Calculated properties

We ran DFT-PBEsol on lautite (CuAsS) (Pnma) and found that its length of lattice vector a is 11.26 angstrom, its b-axis length is 3.758 angstrom and its length of lattice vector c is 5.368 angstrom. When it is measured, a = 11.347, b = 3.753, c = 5.453 Å (298 K, diffraction, on the paper's own axes). When Sn substituting for Sb in In4P2AsSb (P1) (1 in 4) is calculated with DFT-HSE06 (remark: doubtful), the net μ$_{spin}$ per cell is 0.005 Bohr magnetons and the maximum site-projected spin moment is 0.003 Bohr magnetons. When an atomically thin sheet of hexagonal ordered In$_{0.5}$Ga$_{0.5}$S$_{0.5}$Se$_{0.5}$ (P6$_3$mc) (2 layers) is calculated with r2SCAN+D3(BJ), the cleavage energy is 0.28 J/m^2. When a (11$\bar{2}$0)-oriented WC-type MoN surface (4.3 Å film) is calculated with DFT-PBEsol, the electronic DOS in a window of about ±0.2 eV centered on the Fermi energy is 0.739 states/eV per atom. We ran DFT (LDA) on monoclinic GaB$_2$N$_2$As (Cm) (remark: without LO-TO splitting) and found that its ω$_{max}$(Γ) is 908 cm-1. When an atomically thin sheet of tetragonal FeTe (3 layers) is calculated with PBE+D3(BJ), the work function φ is 4.29 eV. Measurements on FeTe (P4/nmm) find a work function of 4.43 eV (film, 10 layers, (001) face, UPS). We ran DFT-PBEsol on the (010) surface of NaLiAl2O4 (C2/m) (4.3 Å film) and found that its electron affinity χ is 2.55 eV. When substitutional Sn on the Ga site (site 3 of 3) in monoclinic ordered In$_{0.5}$Ga$_{0.375}$Al$_{0.125}$N (Pm) (1 in 6) is calculated with DFT-PBE, the length of lattice vector a is 8.088 angstrom, the b-axis length is 3.395 angstrom, the length of lattice vector c is 8.162 angstrom, the average bond length at the dopant site (4 nearest neighbors) is 2.116 angstrom and the lattice volume change on a per-atom basis is 2.584 %. When a (001)-oriented tetragonal Ge surface (P4$_3$2$_1$2) (9.0 Å film, hydrogen-capped) is calculated with DFT-PBE, the surface energy referenced to the bulk and molecular H$_2$ is 0.486 J/m^2. We ran DFT-PBEsol on Cs2LiGaHF5 (Cm) and found that its average distance between F and its 2 nearest neighbours is 1.971 angstrom and its average distance between H and its 2 nearest neighbours is 1.973 angstrom. We ran PET-MAD-S 1.6 (machine-learned potential) on a (100)-oriented tetragonal Ca-Zr-Al-Pb compound CaZrAl$_2$Pb$_2$ surface (I4mm) (8.5 Å film) and found that its E$_{surf}$ is 0.91 J/m^2. When Si substituting for P in AlBP2 (P-4m2) (1 in 16) is calculated with HSEsol, the calculated width of the largest electronic gap close to E$_F$ is 0.325 eV and the calculated HOMO-LUMO gap is 0.000 eV. When an atomically thin sheet of rhombohedral ordered InTe$_{0.5}$Se$_{0.5}$ (R3m) (2 layers) is calculated with r2SCAN+D3(BJ), the cleavage energy is 0.26 J/m^2. We ran SevenNet-0 (machine-learned potential) on a (11$\bar{2}$0)-oriented rhombohedral yttrium aluminum oxide YAlO$_3$ surface (R$\bar{3}$c) (5.3 Å film) and found that its E$_{surf}$ is 1.08 J/m^2. When orthorhombic Y-Co-Ni compound YCo$_4$Ni (Cmmm) is calculated with DFT-PBE (remark: doubtful: it includes the strain energy of another functional's geometry), the mixing enthalpy with respect to P6/mmm YNi$_5$ and P6/mmm YCo$_5$ is 5.277 meV per atom. We ran DFT-r2SCAN on Au substituting for Li in LiAl (I41/amd) (under -0.75% of biaxial strain in the (001) plane, 1 in 16) (remark: doubtful: it includes the strain energy of another functional's geometry) and found that its substitution energy is -0.25 eV. We ran DFT-PBEsol on rhombohedral cadmium scandium oxide CdSc$_2$O$_4$ (R3m) and found that its length of lattice vector a is 6.299 angstrom and its length of lattice vector c is 16.12 angstrom. We ran DFT-HSE06 on wurtzite InN (P6$_3$mc) and found that its calculated energy gap is 0.73 eV. Experiment gives InN (P63mc) a band gap of 0.69 eV. We ran DFT (LDA) on hexagonal magnesium manganese gallium arsenide MgMn$_6$Ga$_3$As$_3$ (P$\bar{6}$m2) and found that its magnetic moment per atom is 0.89 μ_B/atom. When the (001) surface of rock-salt NbC (Fm-3m) (17.9 Å film) is calculated with DFT-PBEsol, the electronic DOS in a window of about ±0.2 eV centered on the Fermi energy is 0.392 states/eV per atom. We ran mBJ on tetragonal ZrSiS (P4/nmm) and found that its calculated HOMO-LUMO gap is 0.000 eV. We ran DFT-r2SCAN on Mo substituting for Ti (site 1 of 2) in Ti2HfCN2 (Imm2) (1 in 10) (remark: doubtful: it includes the strain energy of another functional's geometry) and found that its substitution energy is 2.68 eV. When the neutral O vacancy (site 3 of 3) in θ-Al$_2$O$_3$ (30-atom cell) is calculated with PBE0@PBE, the calculated width of the largest electronic gap close to E$_F$ is 5.328 eV and the calculated HOMO-LUMO gap is 5.328 eV. As measured, undoped Al2O3 (θ, C2/m) has a band gap of 7.4 eV. We ran PET-MAD-S 1.6 (machine-learned potential) on Ge4SnSiN8 (R3m) and found that its elastic constant C$_{44}$ is 154.6 GPa, its max. Γ phonon freq. (computed cell) is 849.2 cm-1 and its mixing enthalpy with respect to R3m Ge$_2$SiN$_4$ and R3m Ge$_2$SnN$_4$ is 49.84 meV per atom. When quartz (SiO$_2$) (P3$_2$21) is calculated with DFT-PBEsol, the max. Γ phonon freq. (computed cell) is 1140 cm-1. When tetragonal strontium titanium tin oxide Sr$_2$TiSnO$_6$ (P4/mmm) is calculated with DFT-r2SCAN, the calculated energy gap is 3.09 eV. We ran MACE-MPA-0 (machine-learned potential) on TaNb2WO8 (P-1) (remark: doubtful: it relaxed to a cell whose proportions differ from the given one's by over 8%) and found that its transverse wave speed c$_T$ in a polycrystalline solid is 2.673 km s⁻¹ and its θ$_D$^el is 386.6 K. We ran DFT-PBE on a (001)-oriented cubic strontium telluride SrTe$_2$ surface (Pa$\bar{3}$) (4.0 Å film) and found that its ionization potential (IP) is 4.53 eV. We ran DFT-PBE on an atomically thin sheet of hexagonal BN (P$\bar{6}$m2) (1 layer) and found that its electron affinity χ is 1.14 eV. In experiments on BN (cubic, F-43m), the electron affinity is -0.3 eV. We ran DFT-r2SCAN on substitutional P on the C site (site 1 of 2) in 4H-SiC (under -1.6% of biaxial strain in the (0001) plane, 1 in 16) and found that its calculated width of the largest electronic gap close to E$_F$ is 0.958 eV and its calculated HOMO-LUMO gap is 0.000 eV. As measured, undoped SiC (4H, P63mc) has a band gap of 3.3 eV. We ran DFT-r2SCAN on a (10$\bar{1}$0)-oriented NiAs-type SnCu surface (10.7 Å film) (remark: doubtful) and found that its electronic DOS in a window of about ±0.2 eV centered on the Fermi energy is 0.454 states/eV per atom. When substitutional Sr on the Ba site in trigonal barium phosphide Ba$_3$P (P$\bar{3}$1m) (1 in 18) is calculated with BLYP, the electronic DOS in a window of about ±0.4 eV centered on the Fermi energy is 0.762 states/eV per atom.